1. titanium vanadium oxide (TiV<sub>2</sub>O<sub>4</sub>) [Fd-3m, no. 227]: DFT-HSE06 E<sub>form</sub> -2.85 eV/atom
2. Nb<sub>3</sub>W<sub>2</sub>Si<sub>3</sub>C [P6<sub>3</sub>/mcm, no. 193]: r2SCAN+rVV10 E<sub>form</sub> -0.55 eV/atom
3. Hf<sub>2</sub>GeTe<sub>2</sub> [R-3m, no. 166]: DFT-r2SCAN E<sub>form</sub> -0.87 eV/atom
4. magnesium technetium nitride (Mg<sub>5</sub>Tc<sub>2</sub>N<sub>8</sub>) [Pm, no. 6]: DFT-r2SCAN E<sub>form</sub> -0.62 eV/atom
5. PtAs2 [Pbca]: r2SCAN+rVV10 E<sub>form</sub> -0.57 eV/atom; vs lab value: PtAs2 (Pa-3): formation enthalpy = -176 kJ/mol (give or take 0.051, at 298 K, from decomposition pressures by torsion effusion)
6. neodymium nickel germanide (Nd<sub>2</sub>NiGe<sub>3</sub>) [Imm2, no. 44]: DFT-r2SCAN E<sub>form</sub> -0.80 eV/atom
7. Rb<sub>2</sub>PdGeO<sub>4</sub> [P4<sub>2</sub>/m, no. 84]: DFT-r2SCAN E<sub>form</sub> -1.46 eV/atom
8. nickel platinum antimonide (NiPt<sub>4</sub>Sb<sub>4</sub>) [P6<sub>3</sub>/mmc, no. 194]: DFT-r2SCAN E<sub>form</sub> -0.29 eV/atom
9. cesium yttrium telluride (CsY<sub>3</sub>Te<sub>4</sub>) [R-3m, no. 166]: r2SCAN+rVV10 E<sub>form</sub> -1.61 eV/atom
10. Be<sub>4</sub>W<sub>2</sub>H<sub>12</sub>C<sub>3</sub>O<sub>8</sub>F<sub>4</sub> [Cmc2<sub>1</sub>, no. 36]: r2SCAN+rVV10 E<sub>form</sub> -1.66 eV/atom
11. cesium strontium tantalum oxide (Cs<sub>7</sub>Sr<sub>4</sub>Ta<sub>6</sub>O<sub>20</sub>) [I4/mmm, no. 139]: r2SCAN+rVV10 E<sub>form</sub> -2.84 eV/atom
12. Li4Mg24Zn8Hf3O40 [P1]: DFT-r2SCAN E<sub>form</sub> -2.65 eV/atom